| crystal | symmetry | case | functional | remark | result | observed |
|---|---|---|---|---|---|---|
| cubic SnSiO4 | F-43m | - | r²SCAN | doubtful: it includes the strain energy of another functional's geometry | ΔEf -2.2 eV atom⁻¹ | - |
| HfSnP2Cl2 | Pm | - | PBE+D3(BJ) | - | density ρ 5.451 g/cc; average nearest-neighbor distance 2.432 Å; length of lattice vector a 5.194 Å; b-axis length 3.327 Å; lattice parameter c 7.608 Å; β angle of the conventional unit cell 94.86 ° | - |
| rhombohedral LiZn | R-3m | at a pressure of 6 GPa | GGA-PBE | - | average DOS within approximately ±0.2 eV of the Fermi level 0.308 states/eV per atom; average vF 9.962 10⁵ m/s | - |
| CuPt-ordered GaAlAs2 | - | -0.75% uniaxial deformation along [0001] | GGA-PBE | - | cell volume per atom 24 Å³ per atom | - |
| rhombohedral BaAg2Pb | R-3m | -1% uniaxial deformation along [0001] | PET-OMat-S (machine-learned potential) | - | total energy per atom referenced to zero strain 0.299 meV/atom; uniaxial stress σ (positive in tension) -0.176 GPa | - |
| cubic VFeNi6 | Fm-3m | - | PET-OMat-S (machine-learned potential) | - | isotropic shear modulus μ (Hill approximation) 95.51 GPa; polycrystalline Young's modulus (Hill) 246.4 GPa; C11 275.8 GPa; C12 155.5 GPa; C44 130.2 GPa | - |
| rhombohedral ScBiO3 | R32 | - | MACE-MPA-0 (machine-learned potential) | - | ΔEf -2.5 eV atom⁻¹ | - |
| tetragonal CaSrZr2O6 | P4/mmm | at a pressure of 20 GPa | rigid-ion Morse (force field) | - | cell volume per atom 13 Å³ per atom | - |
| tetragonal YBiV2O8 | I-4m2 | +3% biaxial strain in (110), no Poisson relaxation | GGA-PBEsol | - | mean biaxial stress (tension positive) 8.133 GPa | - |
| tetragonal palladium(IV) oxide | I4_1/amd | - | GGA-PBEsol | doubtful: it includes the strain energy of another functional's geometry | ΔEf -0.2 eV atom⁻¹ | - |
| trigonal magnesium monosulfide | P3m1 | +2% biaxial strain in (0001), no Poisson relaxation | GGA-PBE | without LO-TO splitting | highest optical phonon frequency at Γ 393 cm^-1 | unstrained MgS (Fm-3m): highest zone-centre phonon 240 cm⁻¹ (infrared spectroscopy) |
| rhombohedral BST 50/50 | R3m | biaxial ε∥ = -2.4%, (0001) plane | GGA-PBE | doubtful | reciprocal of the direction-averaged inverse hole effective mass 1.287 m_0 | - |
| trigonal AuBNCl | P3m1 | - | rev-vdW-DF2 | - | cell volume per atom 15 Å³ per atom | - |
| hexagonal CaY2SnS6 | P-6m2 | - | PW91 | doubtful: it includes the strain energy of another functional's geometry | ΔEf -1.4 eV atom⁻¹ | - |
| orthorhombic BAlPSb | Pmm2 | - | PET-OMat-S (machine-learned potential) | - | isotropic shear modulus μ (Hill approximation) 22.46 GPa; polycrystalline Young's modulus (Hill) 61.58 GPa; Poisson's ratio (Voigt–Reuss–Hill average) 0.371; empirically estimated Vickers hardness 3.392 GPa; polycrystalline longitudinal elastic wave velocity vl 5.178 km/s; polycrystalline shear wave velocity 2.347 km/s | - |
| orthorhombic WGeSi | Cmcm | +0.8% uniaxial deformation along [100] | SCAN | - | cell volume per atom 14 Å³ per atom | - |
| rhombohedral SnSi3C2Ge2 | R3m | - | PET-OMat-S (machine-learned potential) | doubtful: it includes the strain energy of another functional's geometry | ΔEf 0.2 eV atom⁻¹ | - |
| moly disulfide | - | freestanding sheet | HSE06 | - | ionisation energy 6.3 eV | - |
| rhombohedral Pb4MgSe3Te2 | R3m | - | GFN1-xTB (tight binding) | - | B0 72 GPa | - |
| tetragonal perovskite lead(II) titanate | - | biaxial ε∥ = -1.6%, (110) plane | PBE+U | - | calculated band gap 2.1 eV | - |
| cubic CuZr | Pm-3m | - | PET-OMat-S (machine-learned potential) | - | ΔEf -0.1 eV atom⁻¹ | - |
| trigonal Ga3PAsSb | P3m1 | - | GGA-PBE | doubtful: it includes the strain energy of another functional's geometry | ΔEf -0.2 eV atom⁻¹ | - |
| rhombohedral bismuth monotelluride | R-3m | - | PBE+D3(BJ) | doubtful | average vF 11.25 10⁵ m/s | - |
| cuprite (red copper oxide) | - | - | GGA-PBEsol | - | length of lattice vector a 4.224 Å; density ρ 6.304 g/cc; average nearest-neighbor distance 1.829 Å; minimum distance from Cu to its nearest neighbors 1.829 Å; longest Cu bond length in the first coordination shell 1.829 Å | a = 4.26 Å (cubic), density 6 g/cm³ (293 to 298 K) |